Calculated properties

We ran BLYP on Y3Sc2Al2N7 (space group #160) (remark: doubtful: the gap is so narrow that the bands may be inverted) and found that its reciprocal of the direction-averaged inverse hole effective mass is 0.440 mₑ. We ran DFT-PBE on ZrTi3Si4 (space group #9) and found that its V/N is 15.7 Å3/atom. We ran DFT (r2SCAN) on Ba3Ti2SnO9 (space group #123) (under an applied pressure of 4 GPa) (remark: doubtful) and found that its reciprocal of the direction-averaged inverse hole effective mass is 1.389 mₑ. When MgHfSi (space group #194) is calculated with WC, the V/N is 17.6 Å3/atom. We ran vdW-DF-C09 on MnCoAlSi (space group #216) and found that its E_form is -0.46 eV/atom. When alpha-GeS is calculated with GW (G0W0@PBE), the theoretical direct band gap is 1.518 eV. Experiment gives GeS (Pnma) a smallest direct gap of 1.6 eV (single crystal, room-temperature absorption). We ran DFT (LDA) on SnSe (space group #186) and found that its ΔE (vs. Pnma phase) is 173.5 meV per atom. When Ca2ScNbO6 (space group #123) (under an applied pressure of 4.5 GPa) is calculated with GW (G0W0@PBE), the theoretical band gap is 2.80 eV. When Sr2RuSnO6 (space group #87) is calculated with DFT-PBEsol, the cell parameter a is 5.587 Å, the c-axis length is 8.117 Å, the density ρ is 6.436 g/cm^3 and the ⟨d_NN⟩ is 2.108 Å. When Mg4Zr2SnSiN8 (space group #1) is calculated with HSE06@PBE, the theoretical direct band gap is 3.799 eV. When CaSc2NbO6 (space group #155) is calculated with DFT-PBEsol, the E_form is -2.98 eV/atom. We ran DFT (LDA) on TiTaAl6 (space group #65) (-1.5% isotropic strain within the (001) plane) and found that its distance from tantalum to the furthest atom in its first coordination sphere is 2.817 Å and its strain component in the direction normal to (001) is 0.395 %. We ran PBE+D3(BJ) on β-tridymite SiO2 (remark: doubtful) and found that its reciprocal of the direction-averaged inverse hole effective mass is 1.487 mₑ. When Mn2Ni4InGa (space group R-3m) (-3.6% uniaxial strain along [1-100]) is calculated with DFT (r2SCAN), the mean density of states in a window of roughly ±0.2 eV centred on E_F is 0.469 states/eV per atom, the spin polarisation in the vicinity of the Fermi level is -24.43 % and the highest spin moment of any atom is 3.728 μ_B. When Cu2O (space group Pn-3m) (+2.4% biaxial strain in the (111) plane) is calculated with revPBE+D3 (remark: without LO-TO splitting), the top zone-centre optical mode is 629 cm^-1. Experimentally, unstrained Cu2O (cuprite, Pn-3m) has a highest zone-centre phonon of 605 cm⁻¹ (single crystal, infrared reflectance with Kramers-Kronig transformation). When KLaHf2O6 (space group #121) (-1.5% [001] uniaxial strain) is calculated with DFT-PBE, the strain energy per atom is 2.935 meV per atom and the longitudinal stress in uniaxial tension (+) or compression (−) is -4.576 GPa. We ran DFT (r2SCAN) on WSn2 (space group #180) and found that its frequency of the lowest Γ-point optical mode (negative values denote imaginary frequencies) is 80.85 cm^-1. When AgCuS (space group #63) (-3.6% biaxial strain in (010), no Poisson relaxation) is calculated with hybrid DFT (HSE06) (remark: doubtful: the step to a band edge, which was taken from another method's bands, may not hold here), the theoretical band gap is 0.76 eV. In the lab, unstrained AgCuS (room-temperature orthorhombic (beta), Cmc21) shows a band gap of 0.9 eV (optical diffuse reflectance). When La2O2Se (space group #164) (-1% [0001] uniaxial strain) is calculated with DFT-PBEsol, the cell parameter a is 4.062 Å, the c-axis length is 7.026 Å, the density ρ is 6.430 g/cm^3, the ⟨d_NN⟩ is 2.519 Å, the shortest O nearest-neighbour distance is 2.376 Å and the distance from oxygen to the furthest atom in its first coordination sphere is 2.425 Å. In experiments on unstrained La2O2Se (P-3m1), a = 4.07, c = 7.124 Å (diffraction). We ran PBE+D3(BJ) on Ti2VSe3Te3 (space group P3m1) (on the lattice of Hf2VSe3Te3) and found that its mean density of states in a window of roughly ±0.2 eV centred on E_F is 0.506 states/eV per atom, its spin polarisation in the vicinity of the Fermi level is 41.12 % and its highest spin moment of any atom is 1.294 μ_B. We ran vdW-DF-C09 on CuBiSe2 (space group #156) and found that its mean density of states in a window of roughly ±0.2 eV centred on E_F is 0.397 states/eV per atom and its average Fermi velocity is 4.013 10⁵ m/s. When InGaO3 (space group P63/mmc) is calculated with HSE06@PBE, the theoretical direct band gap is 3.056 eV. Experiment gives InGaO3 (β-Ga2O3 type, C2/m) a band gap of 3.3 eV (approximate). When ScY3O6 (space group #164) is calculated with DFT-PBEsol, the electron effective mass is 0.48 mₑ. When CaTi2GeO6 (space group #225) is calculated with DFT-PBEsol, the density ρ is 4.456 g/cm^3, the ⟨d_NN⟩ is 2.080 Å, the cell parameter a is 7.684 Å and the mean Ge-site bond distance (CN = 12) is 2.717 Å. When CuAu-ordered Ga2AsSb (space group P-4m2) is calculated with DFT-PBEsol (remark: doubtful), the Voigt–Reuss–Hill shear modulus is 32.11 GPa, the E_Hill is 81.59 GPa, the elastic stiffness c11 is 102.0 GPa, the elastic stiffness c12 is 32.83 GPa, the elastic stiffness c13 is 42.28 GPa and the elastic stiffness c33 is 94.18 GPa. We ran DFT (LDA) on MoRu (space group #123) and found that its mean density of states in a window of roughly ±0.2 eV centred on E_F is 1.004 states/eV per atom and its average Fermi velocity is 6.381 10⁵ m/s. We ran GFN1-xTB (tight binding) on TaNbW2S8 (space group #1) (-1% isotropic strain within the (100) plane) (remark: doubtful: the average over energy may be far from the value at the Fermi level itself, and can even change the other way) and found that its mean density of states in a window of roughly ±0.4 eV centred on E_F is 0.588 states/eV per atom. We ran PET-OMat-S (machine-learned potential) on LaNi2Sn2 (space group #139) and found that its E_form is -0.52 eV/atom. When CoSbO3 (space group #99) (-0.8% isotropic strain within the (001) plane) is calculated with rev-vdW-DF2, the total magnetic moment per atom is 0.00 μB per atom. We ran PET-OMAD-S (machine-learned potential) on Cu2ZrP2 (space group #164) (-1.2% [0001] uniaxial strain) and found that its V/N is 14.9 Å3/atom. When CuAu-ordered GaAlN2 (+1% isotropic strain within the (001) plane) is calculated with vdW-DF, the strain energy per atom is 1.820 meV per atom and the avg. in-plane stress (+ = tension) is 2.478 GPa. When NaCl-type SrSe (-2.4% [001] uniaxial strain) is calculated with GLLB-SC, the reciprocal of the direction-averaged inverse hole effective mass is 0.532 mₑ.